Calculated properties

r2SCANh gives ordered inverse spinel TiMg<sub>2</sub>O<sub>4</sub> (remark: without LO-TO splitting) an ω<sub>max</sub>(Γ) of 742 cm^-1. Experimentally, TiMg2O4 (alloy, Fd-3m) has a highest zone-centre phonon of 728 cm⁻¹ (Raman spectroscopy).

r2SCANh predicts that orthorhombic SrTeO<sub>4</sub> [Pbcn, #60] (remark: without LO-TO splitting) has an ω<sub>max</sub>(Γ) of 808 cm^-1.

r2SCAN+U predicts that cubic V<sub>2</sub>In<sub>2</sub>O<sub>7</sub> [Fd-3m, #227] (remark: without LO-TO splitting) has an ω<sub>max</sub>(Γ) of 780 cm^-1.

r2SCAN+U predicts that orthorhombic VYO<sub>3</sub> (remark: without LO-TO splitting) has an ω<sub>max</sub>(Γ) of 663 cm^-1.